First-principles data

- Rb2PbO3 (Cmcm): DFT (PBEsol) calculated smallest direct gap 1.311 eV
- InGa2AlO6 (R3), +3% uniaxial strain along [1-100]: DFT (PBEsol) calculated smallest direct gap 2.653 eV
- trigonal Mg2Se2SnTe (No. 156), at 1.5 GPa: DFT (PBE) calculated smallest direct gap 1.057 eV
- NaBiHf2O6 (P4/mmm), at 10 GPa: r2SCAN meta-GGA calculated smallest direct gap 3.264 eV
- orthorhombic Hf3O8Zr (No. 38), [100] axis strained uniaxially by -0.8%: DFT (PBEsol) calculated smallest direct gap 4.393 eV
- orthorhombic AsGa2InP2 (No. 44), [100] axis strained uniaxially by -2.4%: DFT (PBE) calculated smallest direct gap 0.693 eV
- orthorhombic Sc2Se3 (scandium sesquiselenide) (No. 62), under biaxial strain of -1% in the (100) plane: r2SCAN meta-GGA calculated smallest direct gap 0.472 eV; vs experiment: unstrained Sc2Se3 (Fddd): band gap 2.13 eV
- GaS (gallium monosulfide), 2D slab, isotropic in-plane strain of +1.2%: HSE06@PBE calculated smallest direct gap 2.927 eV
- rhombohedral Ge2MgO6Zn (No. 146), [11-20] axis strained uniaxially by -2.4%: PBE+D3(BJ) calculated smallest direct gap 2.805 eV
- cubic double perovskite GaO6SbSr2: HSE06 hybrid DFT calculated smallest direct gap 2.811 eV
- SnSiC2 (P63mc): DFT (PBE) calculated smallest direct gap 2.235 eV
- tetragonal HfGeO4 (hafnium germanate) (No. 115): GW (G0W0@LDA) calculated smallest direct gap 2.409 eV
- tetragonal GeO8SiZn4 (No. 82), [110] axis strained uniaxially by +2%: HSE03 calculated smallest direct gap 3.886 eV
- LiInSeTe (I212121), +1.5% biaxial strain in the (001) plane: GLLB-SC calculated smallest direct gap 2.625 eV
- cubic O3SnZr (No. 221), at 5 GPa: r2SCAN meta-GGA calculated smallest direct gap 2.102 eV
- tetragonal Si2Sn (No. 119): HSE06@PBE calculated smallest direct gap 0.780 eV
- CaCN2 (R-3m), -2.4% uniaxial strain along [11-20]: HSE06@PBE calculated smallest direct gap 5.406 eV
- trigonal As2GaIn (No. 156), under biaxial strain of -0.8% in the (0001) plane: r2SCAN meta-GGA calculated smallest direct gap 0.197 eV; vs experiment: Ga0.5In0.5As (alloy, F-43m): band gap 0.72 eV (polycrystal, 300 K, direct, n = 5e16 to 2.5e18 cm-3, photoconductivity)
- cubic AgCl6InK2 (No. 225): HSE06@PBE calculated smallest direct gap 2.225 eV
- Zr2SSe2Te, sheet, +1% biaxial strain in its plane: r2SCAN meta-GGA (remark: doubtful: the gap is so narrow that the bands may be crossed or inverted) calculated smallest direct gap 0.221 eV
- anatase-type zirconium(IV) oxide: GW (G0W0@PBE) calculated smallest direct gap 5.887 eV; vs experiment: ZrO2 (monoclinic, P21/c): smallest direct gap 5.3 eV (electron energy loss spectroscopy)
- rhombohedral MgSiO3 (magnesium metasilicate) (No. 161): r2SCAN+rVV10 calculated smallest direct gap 6.582 eV; vs experiment: MgSiO3 (enstatite, Pbca): band gap 8.8 eV (300 K, normal-incidence specular reflectance)
- Sr2BiTaO6 (Amm2): DFT-LDA calculated smallest direct gap 3.478 eV
- Pb2SnTiO6 (P4/mmm): DFT-LDA calculated smallest direct gap 1.812 eV